Simulation summary

TaO₂ (tantalum(IV) oxide) [P2₁/c] was studied in DFT-HSE06, where its volume equals 11.7 Å³ per atom. When TaO2 (I41/a) is measured, the volume is 11.31 Å³/atom (diffraction).